Pb4SeS3 (space group Pm-3m)
functional: DFT (PBE)
Γ-point frequency of the computational cell's topmost phonon branch: 102.5 1/cm
mixing energy relative to PbS and PbSe in the Fm-3m structure: 10.02 meV per atom

ordered Sc0.6In0.4N(110) (space group I4/mmm), 9.1 Å thin film
functional: DFT (PBEsol)
E_vac − E_VBM: 4.16 eV

zincblende indium(III) nitride
functional: PET-OMAD-S (machine-learned potential)
volume: 15.5 Å^3/atom
experimental value: InN (P63mc): volume 15.39 Å³/atom (diffraction)

ordered PbTe0.5S0.5(11-20) (space group R-3m), 8.9 Å thin film
functional: WC
remark: doubtful: it includes the strain energy of another functional's geometry
surface energy: 0.33 J/m2